Calculated properties

GAM gives Cd2SeS (space group Cmmm) (remark: doubtful) a static dielectric constant of 10.6.
PBEsol predicts that RbIrSe2 (space group P-3m1) (remark: doubtful) has a static dielectric constant of 12.1.
PBEsol gives Li7TaO6 (space group R3) (-1.2% biaxial strain in the (0001) plane) a static dielectric constant of 12.6.
r2SCAN+D3(BJ) predicts that Lu<sub>4</sub>O<sub>9</sub>Sr<sub>3</sub> (space group R3) has a static dielectric constant of 15.7.
r2SCAN predicts that α-zinc pyrovanadate (applied [010]–[100] shear of +0.75%) has a static dielectric constant of 9.4. In the lab, unstrained Zn2V2O7 (C2/c) shows a static permittivity of 9.67 (polycrystal, microwave dielectric measurement).
PBEsol gives Al<sub>2</sub>Se<sub>5</sub> (space group I4/m) a static dielectric constant of 19.8.
r2SCAN predicts that Cs2H2S (space group C2/c) has a static dielectric constant of 8.3.
PBEsol predicts that BaBiHMg (space group P3m1) has a static dielectric constant of 17.0.
r2SCAN predicts that SrGa2Se4 (space group I422) has a static dielectric constant of 10.7.
PBEsol gives CaO<sub>6</sub>Sc<sub>2</sub>Zr (space group R3) (under 2.5 GPa) a static dielectric constant of 17.9.
r2SCAN predicts that 3C-silicon carbide (applied [110]–[001] shear of +0.75%) has a static dielectric constant of 9.8. In the lab, unstrained SiC (3C, F-43m) shows a static permittivity of 10.
GAM gives Li2LaGaO4 (space group I-42m) (on the lattice of Li2LaAlO4) a static dielectric constant of 14.9.
r2SCAN+D3(BJ)-ATM gives CCsFO<sub>3</sub>Sr (space group P-6m2) a static dielectric constant of 6.5.
r2SCAN gives PS<sub>2</sub>Se<sub>2</sub>Tl (space group P1) (same cell size and shape as InPS<sub>2</sub>Se<sub>2</sub>) a static dielectric constant of 13.6.
PBEsol gives La4S2TeSeH4 (space group C2/m) (+1.5% biaxial strain in the (010) plane, other dimensions held) a static dielectric constant of 15.8.
PBEsol gives scandium(III) sulfide (space group R-3) (under 1.5 GPa) a static dielectric constant of 20.5.
PBEsol predicts that AsGa<sub>2</sub>PS<sub>6</sub>Se<sub>2</sub> (space group P1) has a static dielectric constant of 10.3.
PBEsol predicts that Zn4S2SeTe (space group Cm) (remark: doubtful) has a static dielectric constant of 10.1.
PBEsol gives calcium fluorosilicate (space group R-3) a static dielectric constant of 4.7.
PBEsol predicts that B<sub>2</sub>CdO<sub>6</sub>Pb (space group R-3) (+1.2% isotropic strain within the (10-10) plane) has a static dielectric constant of 12.3.
PBEsol gives AsCoZr (space group F-43m) a static dielectric constant of 26.6.
r2SCAN predicts that Ba<sub>2</sub>GeS<sub>4</sub> (space group Ama2) (same cell size and shape as Ba<sub>2</sub>SiS<sub>4</sub>) has a static dielectric constant of 10.7.
r2SCAN predicts that ordered NaLaSe<sub>0.5</sub>S<sub>1.5</sub> (space group Cm) has a static dielectric constant of 14.0.
r2SCAN gives CaCl<sub>2</sub>I<sub>2</sub>Rb<sub>2</sub> (space group I4/mmm) (+1% isotropic strain within the (001) plane) a static dielectric constant of 7.3.